Relaxed structures from a DFT study of interstitial Ti in Si2CN4 (Aea2)

They can include metastable forms and reference structures, such as a clean host or a free molecule. Learned potentials proposed many of the starting structures, and made any amorphous part.

A periodic cell (C12N48Si24Ti, charge +3, atomic moments summing to 0.9 μB), relaxed in r2SCAN with forces of up to 0.15 eV/Å left:
85
Lattice="10.9346 0 0 5.4673 -6.963 -7.2743 5.4673 6.963 -7.2743" pbc="T T T"
C 10.963 -0.039 -14.373
C 16.348 0.063 -14.248
N 19.334 -1.165 -12.072
C 19.167 0 -11.953
N 13.714 -1.177 -11.766
C 13.6 0.023 -11.83
N 13.465 1.221 -11.813
N 19.06 1.208 -11.663
Si 13.125 -4.182 -9.675
Si 7.673 -4.022 -9.673
Si 10.421 -2.805 -9.695
Si 15.829 -2.804 -9.674
Si 16.927 2.831 -9.716
Si 11.418 2.917 -9.704
Si 14.168 4.124 -9.675
Si 8.741 4.346 -9.701
C 10.834 0.076 -9.559
N 10.632 1.312 -9.571
Ti 8.472 1.411 -9.571
N 10.846 -1.111 -9.51
C 16.599 -0.008 -9.47
N 17.156 1.109 -9.482
N 16.142 -1.103 -9.409
N 12.938 3.113 -8.953
N 7.555 3.244 -8.959
N 11.61 -3.754 -8.925
N 17.094 -3.692 -8.923
N 14.337 -3.191 -8.931
N 8.877 -2.99 -8.937
N 15.682 3.658 -8.935
N 10.224 3.903 -8.922
N 8.25 1.269 -7.434
Si 5.998 -4.159 -7.266
Si 14.188 -2.844 -7.257
Si 13.088 2.765 -7.265
Si 15.856 4.103 -7.274
Si 11.429 -4.112 -7.249
Si 8.734 -2.781 -7.228
Si 7.687 2.928 -7.225
Si 10.413 4.222 -7.221
N 5.683 -5.809 -7.073
C 8.29 0.069 -7.095
N 16.245 5.728 -7.073
C 13.594 -0.054 -7.005
N 13.372 1.13 -7.014
N 10.964 -5.697 -6.945
N 13.799 -1.24 -6.944
N 8.347 -1.1 -6.898
N 10.795 5.825 -6.925
N 12.976 -3.835 -6.512
N 7.512 -3.749 -6.516
N 15.695 -3.22 -6.5
N 10.26 -3.069 -6.508
N 6.162 3.141 -6.516
N 11.595 3.193 -6.507
N 14.353 3.701 -6.534
N 8.881 3.858 -6.48
Si 13.103 -4.124 -4.852
Si 14.207 4.094 -4.886
Si 7.669 -4.118 -4.836
Si 4.921 -2.806 -4.849
Si 10.389 -2.746 -4.819
Si 6.003 2.806 -4.822
Si 11.438 2.86 -4.82
Si 8.702 4.195 -4.79
C 5.381 0.009 -4.591
N 5.622 1.189 -4.584
N 5.125 -1.169 -4.542
N 10.806 -1.154 -4.479
C 10.937 0.047 -4.527
N 11.065 1.246 -4.512
N 11.592 -3.789 -4.105
N 6.156 -3.722 -4.09
N 8.876 -3.142 -4.084
N 7.518 3.148 -4.081
N 12.959 3.262 -4.076
N 4.778 3.812 -4.094
N 10.238 3.859 -4.077
N 3.42 -3.245 -4.029
N 2.771 -1.064 -2.187
C 2.726 0.147 -2.171
C 8.174 -0.038 -2.105
N 7.973 1.152 -2.1
N 2.674 1.343 -2.099
N 8.37 -1.23 -2.04

A periodic cell (C24N96Si48Ti, charge +3, atomic moments summing to 0.9 μB), relaxed in r2SCAN:
169
Lattice="0 -13.9259 0 0 0 -14.5487 10.9346 -6.963 -7.2743" pbc="T T T"
C 10.907 -20.84 -21.573
N 10.783 -8.112 -21.508
N 10.257 -17.045 -21.077
Si 7.66 -18.071 -19.408
Si 10.41 -16.744 -19.375
Si 8.72 -9.756 -19.349
C 8.183 -6.96 -19.16
N 8.059 -5.765 -19.208
N 10.795 -15.129 -19.083
C 10.91 -13.93 -19.148
N 8.303 -8.157 -19.064
N 8.876 -17.1 -18.668
N 7.52 -10.785 -18.659
N 10.246 -10.121 -18.648
Si 8.713 -16.773 -16.982
Si 7.673 -11.154 -16.977
Si 4.939 -9.829 -16.982
Si 10.403 -9.793 -16.965
Si 5.977 -4.196 -16.995
C 5.456 -7.015 -16.75
N 8.337 -15.16 -16.675
C 8.201 -13.964 -16.724
N 8.066 -12.766 -16.708
N 5.3 -8.21 -16.706
N 5.607 -5.819 -16.735
N 10.79 -8.187 -16.647
N 10.237 -17.141 -16.254
N 7.493 -17.753 -16.248
N 6.151 -10.809 -16.233
N 3.425 -10.212 -16.239
N 8.877 -10.161 -16.238
N 4.747 -3.234 -16.241
Si 7.644 -18.117 -14.577
Si 4.906 -16.79 -14.57
Si 10.402 -16.771 -14.59
Si 5.995 -11.167 -14.56
Si 3.273 -9.824 -14.572
Si 8.722 -9.792 -14.574
Si 0.53 -11.077 -14.549
Si 2.163 -4.197 -14.549
N 5.261 -15.161 -14.306
N 10.739 -15.145 -14.294
C 5.455 -13.973 -14.302
C 10.89 -13.949 -14.313
N 0.083 -12.68 -14.311
N 2.905 -8.198 -14.321
N 8.298 -8.199 -14.25
C 2.692 -7.014 -14.329
C 8.16 -7.001 -14.306
N 2.455 -5.832 -14.287
N 8.016 -5.806 -14.285
N 5.664 -12.785 -14.216
N 6.138 -17.738 -13.81
N 8.883 -17.148 -13.839
N 2.047 -10.773 -13.811
N 7.528 -10.805 -13.813
N 4.788 -10.175 -13.818
N 10.237 -10.141 -13.813
N 0.651 -3.789 -13.812
N 3.391 -3.234 -13.82
Si 8.737 -16.779 -12.193
Si 7.661 -11.066 -12.15
Si 4.917 -9.769 -12.158
Si 10.4 -9.74 -12.161
Si 3.226 -2.844 -12.152
Si 2.205 -11.133 -12.135
Si 0.502 -4.151 -12.126
Si 5.985 -4.147 -12.134
N 8.371 -15.073 -12.042
N 2.855 -15.146 -11.893
C 2.728 -13.947 -11.906
C 8.243 -13.899 -11.937
N 2.62 -12.746 -11.851
N 5.329 -8.159 -11.882
C 5.506 -6.965 -11.873
C 10.855 -6.925 -11.88
N 0.073 -5.766 -11.895
N 10.669 -8.117 -11.831
N 5.703 -5.777 -11.791
N 8.164 -12.688 -11.642
N 7.493 -17.621 -11.379
N 10.24 -17.055 -11.395
N 0.684 -10.783 -11.396
N 6.144 -10.762 -11.397
N 3.419 -10.145 -11.391
N 2.026 -3.821 -11.386
N 4.753 -3.181 -11.394
N 8.886 -10.137 -11.347
Si 7.658 -17.948 -9.707
Si 4.876 -16.753 -9.728
Si 10.417 -16.749 -9.722
Si 0.527 -11.144 -9.719
Si 5.999 -11.099 -9.736
Si 3.254 -9.801 -9.716
Si 8.746 -9.587 -9.725
Si 2.181 -4.179 -9.709
C 10.811 -13.857 -9.562
N 10.613 -12.62 -9.565
N 5.232 -15.045 -9.521
N 10.8 -15.043 -9.513
C 5.675 -13.945 -9.532
N 6.239 -12.829 -9.497
Ti 8.471 -12.552 -9.537
C 8.174 -6.825 -9.454
N 0.174 -12.763 -9.444
N 3.01 -8.17 -9.391
N 8.242 -8.036 -9.441
C 2.79 -6.983 -9.449
N 2.592 -5.795 -9.443
N 8.098 -5.63 -9.406
C 0.012 -0.03 -9.442
N 6.15 -17.61 -8.954
N 8.878 -16.949 -8.959
N 2.039 -10.757 -8.966
N 7.569 -10.706 -8.982
N 0.668 -3.835 -8.958
N 3.39 -3.175 -8.961
N 4.765 -10.267 -8.949
N 10.219 -10.04 -8.945
N 8.225 -12.667 -7.425
Si 2.2 -11.131 -7.293
Si 4.923 -9.812 -7.281
Si 0.507 -4.183 -7.283
Si 5.983 -4.144 -7.294
Si 3.232 -2.846 -7.27
Si 8.74 -16.745 -7.249
Si 7.683 -10.999 -7.235
Si 10.413 -9.719 -7.242
C 8.29 -13.872 -7.115
N 5.362 -8.194 -7.099
C 5.509 -6.994 -7.131
N 5.679 -5.799 -7.131
N 2.865 -15.15 -6.986
N 8.384 -15.045 -6.967
C 2.718 -13.954 -7.04
N 2.586 -12.754 -7.037
N 0.085 -5.788 -6.973
N 7.498 -17.673 -6.542
N 0.687 -10.758 -6.543
N 6.158 -10.791 -6.537
N 3.422 -10.165 -6.534
N 8.886 -10.079 -6.501
N 2.028 -3.84 -6.534
N 4.753 -3.218 -6.533
Si 4.908 -16.788 -4.854
Si 0.529 -11.098 -4.873
Si 3.266 -9.808 -4.856
Si 2.171 -4.185 -4.858
Si 6.002 -11.151 -4.84
N 5.26 -15.159 -4.59
C 5.46 -13.974 -4.636
N 5.677 -12.787 -4.644
N 0.083 -12.697 -4.578
N 2.904 -8.18 -4.599
C 2.67 -6.998 -4.591
N 2.406 -5.821 -4.507
N 6.139 -17.745 -4.121
N 2.036 -10.769 -4.109
N 4.779 -10.188 -4.114
N 0.663 -3.739 -4.114
N 3.4 -3.245 -4.109
Si 0.484 -4.051 -2.453
Si 2.196 -11.157 -2.438
Si 3.235 -2.877 -2.438
N 2.805 -15.19 -2.165
C 2.65 -13.993 -2.196
N 2.472 -12.799 -2.168
N 0.685 -10.709 -1.683
N 1.998 -3.875 -1.693

A periodic cell (C12N48Si24Ti, charge +4), relaxed in HSE06:
85
Lattice="10.9346 0 0 5.4673 -6.963 -7.2743 5.4673 6.963 -7.2743" pbc="T T T"
C 10.952 0.015 -14.256
C 16.309 -0.034 -14.287
C 13.688 0.194 -11.864
N 19.321 -1.219 -11.772
N 13.809 -1.008 -11.839
C 19.144 -0.031 -11.835
N 18.967 1.155 -11.839
N 13.574 1.372 -11.83
Si 7.627 -4.211 -9.699
Si 13.134 -4.037 -9.67
Si 10.379 -2.852 -9.714
Si 15.855 -2.843 -9.678
N 16.28 -1.226 -9.69
Si 11.445 2.81 -9.7
Si 16.886 2.766 -9.687
Si 8.69 4.111 -9.685
Si 14.207 4.167 -9.681
C 16.372 -0.033 -9.559
N 10.784 -1.229 -9.515
C 10.965 -0.036 -9.536
N 11.153 1.151 -9.51
N 16.471 1.152 -9.395
N 11.613 -3.847 -8.963
N 8.868 -3.241 -8.969
N 12.957 3.254 -8.954
N 17.049 -3.826 -8.943
N 14.336 -3.133 -8.911
N 7.5 3.065 -8.947
N 10.199 3.739 -8.926
N 15.713 3.816 -8.949
Si 11.468 -4.2 -7.27
Si 8.731 -2.887 -7.316
Si 7.613 2.792 -7.289
Si 13.139 2.844 -7.287
Si 10.372 4.139 -7.279
Si 15.856 4.187 -7.268
Si 5.948 -4.132 -7.246
Si 14.155 -2.772 -7.224
N 8.433 -1.149 -7.16
N 11.142 -5.841 -7.064
N 13.75 -1.161 -6.974
C 8.282 -0.005 -6.982
C 13.614 0.029 -7.02
N 13.46 1.219 -6.996
N 5.367 5.781 -6.977
N 5.608 -5.755 -6.939
N 10.532 5.768 -6.911
N 8.209 1.213 -6.668
N 12.963 -3.805 -6.514
N 7.463 -3.687 -6.516
N 10.227 -3.222 -6.535
N 15.686 -3.121 -6.512
N 6.108 3.127 -6.547
N 11.614 3.219 -6.538
N 14.339 3.82 -6.528
N 8.861 3.664 -6.423
Si 10.42 -2.884 -4.866
Si 5.955 2.796 -4.88
Si 11.456 2.849 -4.896
Si 8.701 4.406 -4.874
Si 13.138 -4.189 -4.838
Si 7.64 -3.99 -4.839
Si 4.886 -2.776 -4.839
C 10.858 -0.003 -4.77
Si 14.162 4.135 -4.849
N 10.872 -1.171 -4.739
N 10.671 1.243 -4.75
Ti 8.701 1.738 -4.739
N 5.256 -1.079 -4.607
C 5.726 0.003 -4.635
N 6.281 1.118 -4.619
N 11.607 -3.815 -4.085
N 6.14 -3.672 -4.077
N 3.389 -3.162 -4.093
N 8.878 -3.003 -4.109
N 12.919 3.14 -4.107
N 7.524 3.295 -4.136
N 4.727 3.645 -4.096
N 10.08 3.621 -4.102
N 8.343 1.303 -2.762
C 8.378 0.097 -2.4
N 8.442 -1.052 -2.176
C 2.654 -0.071 -2.173
N 2.502 1.117 -2.243
N 2.792 -1.259 -2.066

A periodic cell (C12N48Si24Ti, charge +3, net moment 1 μB), relaxed in HSE06:
85
Lattice="10.9346 0 0 5.4673 -6.963 -7.2743 5.4673 6.963 -7.2743" pbc="T T T"
C 10.952 0.01 -14.27
C 16.392 0.013 -14.327
C 19.144 -0.039 -11.868
C 13.703 0.141 -11.866
N 18.974 1.147 -11.89
N 13.556 1.322 -11.85
N 19.318 -1.227 -11.792
N 13.864 -1.054 -11.82
Si 7.622 -4.195 -9.708
Si 13.116 -4.024 -9.665
Si 10.36 -2.835 -9.728
Si 15.849 -2.844 -9.706
N 16.296 -1.229 -9.675
Si 11.443 2.817 -9.708
Si 16.9 2.76 -9.684
Si 8.691 4.115 -9.697
Si 14.203 4.159 -9.675
N 10.738 -1.205 -9.543
C 10.934 -0.017 -9.546
C 16.388 -0.038 -9.549
N 11.133 1.166 -9.504
N 16.488 1.148 -9.387
N 11.599 -3.783 -8.957
N 17.044 -3.823 -8.952
N 8.852 -3.213 -8.971
N 7.505 3.082 -8.952
N 12.955 3.236 -8.958
N 10.211 3.767 -8.956
N 15.714 3.802 -8.952
N 14.334 -3.112 -8.922
Si 5.957 -4.134 -7.258
Si 11.459 -4.142 -7.273
Si 8.717 -2.835 -7.316
Si 7.651 2.84 -7.277
Si 13.116 2.846 -7.286
Si 10.374 4.184 -7.304
Si 15.858 4.173 -7.269
Si 14.168 -2.763 -7.238
N 8.412 -1.108 -7.16
N 11.143 -5.774 -7.062
N 5.622 -5.76 -6.953
N 13.788 -1.147 -6.982
C 13.627 0.039 -7.017
C 8.279 0.05 -7.003
N 13.453 1.225 -6.982
N 5.348 5.779 -6.992
N 10.717 5.797 -6.999
N 8.203 1.258 -6.686
N 12.959 -3.766 -6.518
N 7.469 -3.685 -6.522
N 10.215 -3.182 -6.532
N 15.689 -3.136 -6.518
N 6.122 3.14 -6.54
N 11.586 3.209 -6.548
N 14.333 3.811 -6.537
N 8.84 3.854 -6.537
Si 13.13 -4.191 -4.852
Si 10.412 -2.888 -4.855
Si 5.976 2.789 -4.874
Si 11.435 2.824 -4.903
Si 14.158 4.12 -4.857
Si 8.702 4.332 -4.897
Si 7.646 -4.033 -4.848
Si 4.887 -2.799 -4.844
N 10.887 -1.207 -4.672
C 10.907 -0.036 -4.715
N 10.732 1.2 -4.703
N 5.245 -1.111 -4.595
C 5.693 -0.018 -4.624
N 6.245 1.091 -4.607
Ti 8.662 1.516 -4.593
N 11.6 -3.84 -4.092
N 6.142 -3.699 -4.092
N 3.388 -3.182 -4.102
N 8.87 -3.036 -4.103
N 12.913 3.134 -4.12
N 7.521 3.253 -4.13
N 4.722 3.637 -4.103
N 10.095 3.614 -4.108
N 8.234 1.284 -2.554
C 8.3 0.074 -2.265
C 2.667 -0.052 -2.19
N 2.521 1.139 -2.229
N 2.802 -1.242 -2.116
N 8.411 -1.09 -2.118

A periodic cell (C12N48Si24Ti, charge +2, net moment 2 μB), relaxed in HSE06:
85
Lattice="10.9346 0 0 5.4673 -6.963 -7.2743 5.4673 6.963 -7.2743" pbc="T T T"
C 11.022 -0.053 -14.347
C 16.251 0.052 -14.329
N 13.685 -1.207 -12.131
N 19.321 -1.126 -11.862
C 13.604 -0.004 -11.895
C 19.156 0.062 -11.894
N 18.997 1.25 -11.888
N 13.501 1.169 -11.733
Si 7.645 -4.129 -9.734
Si 13.138 -4.144 -9.662
Si 10.39 -2.815 -9.682
Si 15.867 -2.816 -9.687
Si 11.455 2.805 -9.67
Si 16.91 2.796 -9.711
Si 8.701 4.107 -9.684
Si 14.199 4.168 -9.68
N 16.308 -1.211 -9.457
C 16.409 -0.016 -9.484
N 16.508 1.178 -9.471
N 10.704 -1.181 -9.392
C 10.894 0.003 -9.405
N 11.083 1.189 -9.369
N 11.615 -3.779 -8.936
N 17.072 -3.83 -8.945
N 8.883 -3.259 -8.936
N 14.346 -3.132 -8.941
N 7.502 3.11 -8.939
N 12.969 3.206 -8.941
N 10.231 3.808 -8.947
N 15.716 3.778 -8.94
Si 5.964 -4.149 -7.263
Si 11.482 -4.106 -7.264
Si 8.701 -2.896 -7.264
Si 14.199 -2.746 -7.266
Si 7.645 2.686 -7.272
Si 13.145 2.885 -7.264
Si 15.913 4.095 -7.269
Si 10.367 4.173 -7.284
N 5.716 5.685 -7.053
N 5.567 -5.83 -7.045
N 11.205 -5.807 -7.02
N 8.261 -1.286 -7.008
N 13.908 -1.101 -7.011
C 8.186 -0.093 -7.017
C 13.686 0.078 -7.005
N 8.115 1.109 -6.971
Ti 7.985 5.859 -7.036
N 10.256 5.897 -7.045
N 13.467 1.259 -6.946
N 7.5 -3.907 -6.507
N 12.969 -3.705 -6.514
N 10.213 -3.232 -6.506
N 15.7 -3.189 -6.507
N 6.139 3.066 -6.508
N 11.631 3.329 -6.517
N 8.816 3.785 -6.542
N 14.375 3.876 -6.531
Si 11.457 2.864 -4.865
Si 7.654 -4.137 -4.801
Si 13.129 -4.093 -4.846
Si 4.938 -2.812 -4.829
Si 10.388 -2.79 -4.846
Si 5.961 2.78 -4.811
Si 8.696 4.081 -4.819
Si 14.205 4.21 -4.844
N 10.741 -1.147 -4.657
C 10.915 0.041 -4.691
N 11.092 1.229 -4.679
N 5.375 -1.206 -4.583
C 5.471 -0.012 -4.558
N 5.564 1.181 -4.467
N 6.13 -3.82 -4.081
N 11.614 -3.747 -4.094
N 8.874 -3.161 -4.086
N 3.403 -3.113 -4.087
N 7.487 3.153 -4.07
N 12.963 3.242 -4.111
N 4.774 3.812 -4.092
N 10.216 3.801 -4.096
N 2.522 1.136 -2.357
C 2.658 -0.033 -2.233
N 8.405 -1.165 -2.114
C 8.236 0.022 -2.143
N 8.079 1.21 -2.103
N 2.763 -1.231 -1.952

A periodic cell (C12N48Si24Ti, charge +1, net moment 1 μB), relaxed in HSE06 with forces of up to 0.27 eV/Å left:
85
Lattice="10.9346 0 0 5.4673 -6.963 -7.2743 5.4673 6.963 -7.2743" pbc="T T T"
C 11.013 -0.038 -14.356
C 16.273 0.044 -14.318
C 13.525 0.072 -12.399
N 13.712 -1.208 -12.12
C 19.162 0.071 -11.887
N 19.019 1.261 -11.887
N 19.311 -1.12 -11.85
N 13.476 1.118 -11.671
Si 7.645 -4.132 -9.728
Si 13.137 -4.149 -9.668
Si 10.393 -2.809 -9.675
Si 15.86 -2.821 -9.694
Si 11.462 2.796 -9.677
Si 16.909 2.789 -9.707
Si 8.705 4.12 -9.663
Si 14.195 4.149 -9.7
N 16.301 -1.216 -9.45
C 16.401 -0.021 -9.485
N 16.523 1.17 -9.462
N 10.707 -1.18 -9.381
C 10.896 0.006 -9.39
N 11.06 1.193 -9.332
N 11.615 -3.783 -8.93
N 17.071 -3.824 -8.948
N 8.883 -3.255 -8.935
N 14.344 -3.144 -8.935
N 7.501 3.113 -8.939
N 12.964 3.219 -8.93
N 10.238 3.807 -8.943
N 15.714 3.775 -8.941
Si 5.957 -4.149 -7.263
Si 11.483 -4.115 -7.256
Si 8.685 -2.906 -7.255
Si 14.199 -2.744 -7.264
Si 7.644 2.696 -7.269
Si 13.152 2.894 -7.26
Si 15.922 4.116 -7.273
Si 10.371 4.162 -7.277
N 5.489 -5.815 -7.086
N 5.732 5.703 -7.053
N 11.232 -5.814 -7.013
N 8.278 -1.281 -7.009
N 13.903 -1.096 -7.025
C 8.187 -0.089 -7.019
C 13.695 0.086 -7.015
N 8.101 1.112 -6.974
N 10.299 5.885 -7.044
N 13.492 1.269 -6.945
Ti 8.016 5.924 -6.848
N 7.484 -3.905 -6.518
N 12.967 -3.694 -6.505
N 10.206 -3.245 -6.509
N 15.696 -3.178 -6.502
N 6.136 3.076 -6.507
N 11.637 3.315 -6.508
N 8.827 3.767 -6.542
N 14.381 3.893 -6.529
Si 11.454 2.853 -4.854
Si 7.659 -4.256 -4.804
Si 13.133 -4.079 -4.836
Si 4.951 -2.813 -4.821
Si 10.368 -2.815 -4.843
Si 5.97 2.791 -4.808
Si 8.684 4.138 -4.812
Si 14.208 4.215 -4.84
N 10.735 -1.165 -4.661
C 10.919 0.02 -4.694
N 11.11 1.208 -4.685
N 5.37 -1.195 -4.586
C 5.464 -0.002 -4.561
N 5.55 1.193 -4.473
N 6.126 -3.821 -4.077
N 11.614 -3.753 -4.09
N 8.862 -3.188 -4.096
N 3.4 -3.088 -4.074
N 7.495 3.143 -4.074
N 12.971 3.234 -4.11
N 4.777 3.82 -4.087
N 10.212 3.781 -4.094
N 2.526 1.132 -2.335
C 2.666 -0.035 -2.186
C 8.235 0.013 -2.155
N 8.418 -1.172 -2.137
N 8.064 1.2 -2.106
N 2.776 -1.223 -1.875

A periodic cell (C12N48Si24Ti), relaxed in HSE06:
85
Lattice="10.9346 0 0 5.4673 -6.963 -7.2743 5.4673 6.963 -7.2743" pbc="T T T"
C 11.571 -0.023 -14.323
C 16.263 0.041 -14.305
C 13.511 0.062 -12.355
N 13.671 -1.224 -12.117
C 19.17 0.07 -11.884
N 18.989 1.255 -11.865
N 19.336 -1.118 -11.845
N 13.526 1.111 -11.634
Si 13.126 -4.161 -9.665
Si 7.631 -4.136 -9.729
Si 10.379 -2.824 -9.673
Si 15.859 -2.841 -9.682
Si 11.465 2.791 -9.668
Si 16.908 2.796 -9.699
Si 8.706 4.127 -9.66
Si 14.203 4.142 -9.685
N 16.257 -1.216 -9.454
C 16.395 -0.025 -9.489
N 16.554 1.163 -9.472
N 10.694 -1.186 -9.399
C 10.889 -0.001 -9.39
N 11.062 1.185 -9.312
N 11.607 -3.782 -8.922
N 17.067 -3.838 -8.949
N 8.872 -3.261 -8.928
N 14.337 -3.167 -8.932
N 7.504 3.116 -8.94
N 12.967 3.206 -8.922
N 10.238 3.802 -8.937
N 15.717 3.772 -8.929
Si 5.93 -4.32 -7.264
Si 14.22 -2.777 -7.256
Si 7.635 2.683 -7.271
Si 13.163 2.889 -7.25
Si 10.351 4.161 -7.269
Si 15.966 4.164 -7.256
N 5.397 -5.92 -7.152
Si 11.474 -4.113 -7.249
Si 8.658 -2.935 -7.244
N 11.212 -5.812 -7.003
N 8.255 -1.304 -6.989
N 13.925 -1.114 -7.025
C 8.184 -0.111 -7.033
C 13.706 0.068 -7.01
N 8.123 1.091 -7.027
N 5.884 5.635 -7.011
N 10.28 5.888 -7.028
N 13.488 1.251 -6.939
Ti 7.89 5.989 -6.826
N 7.478 -3.944 -6.512
N 12.957 -3.693 -6.497
N 10.196 -3.245 -6.503
N 15.705 -3.235 -6.503
N 6.118 3.005 -6.512
N 11.633 3.32 -6.51
N 8.808 3.759 -6.542
N 14.392 3.886 -6.528
Si 11.449 2.864 -4.855
Si 7.667 -4.274 -4.805
Si 13.128 -4.082 -4.83
Si 4.957 -2.852 -4.835
Si 10.356 -2.811 -4.838
Si 5.961 2.759 -4.813
Si 8.666 4.131 -4.815
Si 14.214 4.213 -4.846
N 10.712 -1.155 -4.668
C 10.913 0.028 -4.692
N 11.121 1.212 -4.681
N 5.386 -1.229 -4.598
C 5.469 -0.035 -4.558
N 5.548 1.159 -4.455
N 6.134 -3.845 -4.07
N 11.609 -3.74 -4.084
N 8.856 -3.187 -4.087
N 3.402 -3.098 -4.071
N 7.484 3.126 -4.072
N 12.961 3.25 -4.112
N 4.771 3.79 -4.082
N 10.199 3.78 -4.094
N 2.555 1.137 -2.37
C 2.674 -0.029 -2.186
N 8.41 -1.183 -2.124
C 8.219 0 -2.142
N 8.008 1.179 -2.116
N 2.803 -1.213 -1.87

A periodic cell (C12N48Si24Ti, charge -1, net moment 1 μB), relaxed in HSE06 with forces of up to 0.13 eV/Å left:
85
Lattice="10.9346 0 0 5.4673 -6.963 -7.2743 5.4673 6.963 -7.2743" pbc="T T T"
C 16.415 0.002 -14.355
C 10.942 0.017 -14.274
N 13.752 -1.103 -11.861
C 19.071 -0.07 -11.878
C 13.655 0.096 -11.91
N 18.883 1.116 -11.889
N 13.546 1.286 -11.908
N 19.256 -1.258 -11.817
Si 7.649 -4.185 -9.691
Si 13.159 -4.175 -9.702
Si 10.389 -2.854 -9.71
Si 15.866 -2.785 -9.686
Si 11.488 2.816 -9.711
Si 16.907 2.837 -9.692
Si 8.714 4.087 -9.687
Si 14.191 4.254 -9.694
N 10.784 -1.211 -9.568
C 10.95 -0.023 -9.557
N 11.13 1.165 -9.526
N 16.492 1.21 -9.461
C 16.362 0.02 -9.425
N 16.212 -1.168 -9.34
N 11.632 -3.799 -8.964
N 17.073 -3.785 -8.951
N 8.879 -3.203 -8.96
N 12.992 3.186 -8.959
N 10.239 3.745 -8.953
N 14.352 -3.185 -8.944
N 7.515 3.101 -8.924
N 15.713 3.823 -8.937
Si 6.008 -4.119 -7.265
Si 11.441 -4.137 -7.277
Si 14.174 -2.83 -7.27
Si 8.739 -2.698 -7.287
Si 13.114 2.81 -7.286
Si 10.41 4.152 -7.287
Si 15.846 4.173 -7.266
N 8.404 -1.061 -7.191
Si 7.685 2.777 -7.227
N 10.822 5.773 -7.06
N 5.685 -5.763 -6.994
N 11.058 -5.768 -7.044
N 13.787 -1.206 -7.022
C 13.623 -0.018 -7.041
N 13.472 1.171 -7.019
N 5.283 5.796 -6.938
N 8.109 1.245 -6.62
N 12.97 -3.817 -6.524
N 7.504 -3.68 -6.53
N 10.248 -3.152 -6.537
N 15.692 -3.181 -6.518
C 8.377 -0.017 -6.481
N 6.137 3.184 -6.534
N 11.599 3.161 -6.524
N 14.34 3.753 -6.516
N 8.874 3.87 -6.544
Si 7.705 -4.032 -4.86
Si 10.443 -2.684 -4.863
Si 6.008 2.822 -4.872
Si 8.738 4.265 -4.871
Si 13.099 -4.188 -4.844
Si 4.901 -2.829 -4.845
Si 11.352 2.763 -4.849
Si 14.142 4.071 -4.842
N 10.964 -1.085 -4.705
C 10.298 -0.003 -4.705
N 5.148 -1.143 -4.61
C 5.542 -0.019 -4.625
Ti 8.455 1.029 -4.551
N 5.975 1.12 -4.595
N 10.523 1.288 -4.628
N 6.175 -3.713 -4.101
N 11.614 -3.75 -4.09
N 3.417 -3.259 -4.087
N 8.91 -3.078 -4.109
N 12.922 3.069 -4.113
N 7.547 3.215 -4.14
N 4.735 3.673 -4.099
N 10.252 3.914 -4.108
C 8.341 -0.085 -2.766
N 8.126 1.183 -2.502
N 2.87 -1.239 -2.176
C 2.693 -0.052 -2.189
N 2.528 1.137 -2.144
N 8.344 -1.123 -2.023

A periodic cell (C12N48Si24Ti, charge -2), relaxed in HSE06 with forces of up to 0.18 eV/Å left:
85
Lattice="10.9346 0 0 5.4673 -6.963 -7.2743 5.4673 6.963 -7.2743" pbc="T T T"
C 16.442 -0.006 -14.304
C 10.874 -0.068 -13.642
N 14.02 -1.12 -11.869
N 19.03 -1.063 -11.916
C 13.61 0.006 -11.883
C 19.739 0.016 -11.898
N 19.463 1.311 -11.858
Ti 10.595 0.967 -11.832
N 13.236 1.156 -11.848
C 10.876 -0.138 -10.09
N 11.04 1.152 -9.785
Si 7.684 -4.111 -9.679
Si 13.11 -4.127 -9.695
Si 15.885 -2.86 -9.662
Si 10.417 -2.7 -9.676
Si 11.433 2.752 -9.696
Si 16.929 2.809 -9.672
Si 14.193 4.126 -9.691
Si 8.733 4.186 -9.671
C 16.433 -0.031 -9.45
N 16.258 -1.219 -9.425
N 16.593 1.159 -9.413
N 10.833 -1.135 -9.269
N 11.6 -3.798 -8.94
N 17.08 -3.848 -8.904
N 14.351 -3.189 -8.933
N 8.885 -3.135 -8.924
N 7.509 3.206 -8.935
N 12.955 3.176 -8.946
N 10.236 3.756 -8.931
N 15.7 3.778 -8.939
Si 11.475 -4.14 -7.261
Si 8.742 -2.778 -7.258
Si 14.186 -2.79 -7.265
Si 13.164 2.863 -7.257
Si 10.419 4.137 -7.265
Si 15.873 4.329 -7.269
Si 5.968 -4.209 -7.2
Si 7.644 2.865 -7.249
N 16.246 5.947 -7.245
C 13.665 0.033 -7.053
N 10.805 5.771 -7.059
N 11.13 -5.78 -6.968
N 13.796 -1.159 -7.032
C 8.192 0.035 -7.002
N 7.989 1.219 -7.001
N 13.552 1.226 -7.015
N 8.376 -1.149 -6.933
N 5.593 -5.725 -6.58
N 7.516 -3.751 -6.52
N 12.983 -3.765 -6.503
N 10.245 -3.195 -6.497
N 15.715 -3.091 -6.525
N 11.627 3.17 -6.505
N 6.148 3.282 -6.516
N 8.902 3.797 -6.503
N 14.346 3.863 -6.522
Si 7.633 -4.126 -4.859
Si 4.913 -2.693 -4.852
Si 13.219 -4.177 -4.824
Si 10.428 -2.863 -4.822
Si 11.496 2.808 -4.825
Si 5.95 2.957 -4.845
Si 8.757 4.166 -4.829
Si 14.142 4.329 -4.84
N 5.348 -1.082 -4.6
C 10.974 -0.037 -4.598
C 5.476 0.114 -4.624
N 11.172 1.148 -4.602
N 5.616 1.301 -4.597
N 10.777 -1.222 -4.548
N 11.65 -3.848 -4.089
N 6.105 -3.725 -4.12
N 8.9 -3.25 -4.087
N 3.391 -3.019 -4.095
N 12.983 3.224 -4.076
N 7.483 3.278 -4.083
N 10.238 3.724 -4.063
N 4.738 3.889 -4.089
N 8.314 -1.195 -2.268
C 8.186 -0.002 -2.265
N 2.626 1.217 -2.183
N 8.036 1.191 -2.25
C 2.773 0.03 -2.13
N 2.948 -1.154 -2.035
